r2SCANh gives Ag₂F₅ (No. 12) a total magnetic moment per atom of 0.00 μ_B/atom.
r2SCAN meta-GGA predicts that FeNa₄Ni₃O₈ (No. 12) has an E_form of -1.48 eV atom⁻¹.
r2SCAN+rVV10 gives NaO₂S (No. 13) an E_form of -1.57 eV atom⁻¹. In experiments on it, the formation enthalpy is -294.5 kcal/mol for Na2S2O4 (298 K).
HSE06, on the structure from r2SCAN+rVV10 predicts that AlNaS₂ (No. 166) has an ion-clamped dielectric constant from the HSE06 hybrid functional of 4.77.
GGA-PBE predicts that C₂HfTa (No. 166) has a theoretical density of 13.47 g/cc, an E_hull (compound itself excluded from the hull) of -41 meV/atom, a cohesive energy per atom of 8.37 eV atom⁻¹ and a density of states at the Fermi level of 0.29 per eV per atom. When Ta0.5Hf0.5C (alloy, rock salt, Fm-3m) is measured, the density is 13.6 g/cm³ (X-ray diffraction).
r2SCAN+U, with Eu²⁺ and U = 5 eV gives Bi₂EuMg₂ (No. 164) (U: 5, valence: 2) a position of the highest occupied 4f level (r2SCAN+U) of -1.9 eV and a bottom of the unoccupied 4f states (r2SCAN+U) of 8.5 eV.
r2SCAN+U predicts that F₆FeOSb (No. 46) has a total magnetic moment per atom of 0.00 μ_B/atom.
the learned potential PET-OMATPES, at its own relaxed structure and not DFT's gives HfCo3Si2 (P6/mmm) an equilibrium volume predicted by a machine-learned interatomic potential of 12.34 Å³ per atom, a ML-potential energy of formation for structures optimised with the same potential of -0.586 eV atom⁻¹ and a MLIP energy above competing phases (MLIP-relaxed structures) of 33 meV/atom.
r2SCAN meta-GGA predicts that BeCo₂Si (No. 4) (remark: the magnetic order is undecided) has a total magnetic moment per atom of 0.25 μ_B/atom.
r2SCAN meta-GGA gives Ir2AsPS2 (P21) an E_form of -0.78 eV atom⁻¹.
r2SCAN+rVV10 predicts that AuCl₆CuK₂ (No. 4) has a largest atom-resolved magnetic moment of 0.53 Bohr magnetons and a Js of 0.00 T.
r2SCAN+U gives Cl₆CrCuRb₂ (No. 164) a theoretical density of 3.28 g/cc and an E_hull (compound itself excluded from the hull) of 16 meV/atom.
r2SCAN+U+V predicts that MnS (No. 194) (element: Mn) has a mean U_LR (r2SCAN) of 5.22 eV and a mean extended Hubbard parameter V for metal–ligand pairs (r2SCAN, linear response) of 0.27 eV.
HSE06 hybrid DFT gives Li2ScInBr6 (P21) a theoretical Eg^dir of 3.07 eV.
GGA-PBE predicts that NiSeSn (No. 29) has a total magnetic moment per atom of 0.00 μ_B/atom.
GGA-PBE gives YRu3B2 (P6/mmm) an incompressibility of 224 GPa.
GGA-PBE gives Bi₂IO₄Sm (No. 123) an E_form of -1.88 eV atom⁻¹.
r2SCAN meta-GGA gives AlLi₂ (No. 216) a total magnetic moment per atom of 0.00 μ_B/atom.
r2SCAN meta-GGA predicts that CrNORb (No. 24) has a total magnetic moment per atom of 0.00 μ_B/atom.
r2SCAN+rVV10 gives AgCaSb (No. 62) a V/N of 24.6 Å³ per atom. As measured, it has a volume of 24.75 Å³/atom (diffraction).
r2SCAN+U+rVV10 gives InCrF3 (P3121) a theoretical electronic band gap of 0.93 eV.
r2SCAN+U+rVV10 gives NiMn12Cl21F5 (P1) a theoretical electronic band gap of 2.70 eV.
r2SCAN meta-GGA predicts that VMo2Re (Immm) has a V/N of 14.7 Å³ per atom.
r2SCAN+rVV10 predicts that AgTe₂Tl (No. 129) has a theoretical density of 8.02 g/cc, an E_hull (compound itself excluded from the hull) of -4 meV/atom, a cohesive energy per atom of 2.82 eV atom⁻¹ and a density of states at the Fermi level of 0.41 per eV per atom.
r2SCAN+rVV10 gives Br₄Ge₂Sr (No. 164) a V/N of 33.0 Å³ per atom.
r2SCAN meta-GGA predicts that La4Co2Fe2O11 (Pm) has a total magnetic moment per atom of 0.00 μ_B/atom.
HSE06 hybrid DFT gives LaTeBr (P4/nmm) a theoretical electronic band gap of 1.16 eV.
r2SCAN+rVV10 predicts that BaOSrTe (No. 129) has a V/N of 29.2 Å³ per atom.
r2SCAN+rVV10 predicts that KSe₄Sr₂Y (No. 65) has a V/N of 29.5 Å³ per atom.
r2SCAN+rVV10 predicts that K2Pt3O8 (R-3m) (no spin) has a theoretical density of 6.78 g/cc, a cohesive energy per atom of 4.23 eV atom⁻¹ and a density of states at the Fermi level of 0.062 per eV per atom.
r2SCAN+U gives 9R-BaMnO₃ (No. 166) a theoretical density of 6.15 g/cc. When BaMnO3 (β, hexagonal, P63/mmc) is measured, the density is 6.11 g/cm³ (X-ray density).
r2SCAN meta-GGA gives LaZn₄ (No. 63) a theoretical density of 6.87 g/cc, an E_hull (compound itself excluded from the hull) of -15 meV/atom, a cohesive energy per atom of 2.34 eV atom⁻¹ and a density of states at the Fermi level of 0.52 per eV per atom.